Pd2CuIn (P-6m2, #187) was studied in DFT (PBEsol), where its bulk modulus equals 138 GPa. Li8SeS3 (Pm-3m, #221) was studied in DFT (PBEsol), where its bulk modulus equals 40 GPa. Within MACE-MPA-0 (machine-learned potential), Hf2CO (R-3m, #166) is found to have a bulk modulus of 213 GPa. zircon-type LuPO4 (I41/amd) was studied in DFT (PBEsol), where its bulk modulus equals 157 GPa. Experiment gives it a bulk modulus of 184 GPa (powder, high-pressure X-ray diffraction). tetragonal germania was studied in DFT (PBEsol), where its bulk modulus equals 229 GPa. In experiments on GeO2 (P42/mnm), the bulk modulus is 259 GPa (single crystal, ultrasonics). Within DFT (PBEsol), ScCuSn (F-43m, #216) is found to have a bulk modulus of 95 GPa. Within DFT (PBE), ScPb3Se4 (Pm-3m, #221) is found to have a bulk modulus of 51 GPa. Cu3Au-type Cu3Pd was studied in PET-OMAD-S (machine-learned potential), where its bulk modulus equals 165 GPa. Within DFT (PBEsol), IrPd3 (Pm-3m, #221) is found to have a bulk modulus of 249 GPa. Within PET-OMAD-S (machine-learned potential), zinc metasilicate ilmenite is found to have a bulk modulus of 201 GPa. When it is measured, the bulk modulus is 216 GPa (ilmenite, static compression XRD). KMgP (P4/nmm, #129) was studied in DFT (PBEsol), where its bulk modulus equals 32 GPa. Within DFT (PBEsol), Cu2RhPt (I4/mmm, #139) is found to have a bulk modulus of 223 GPa.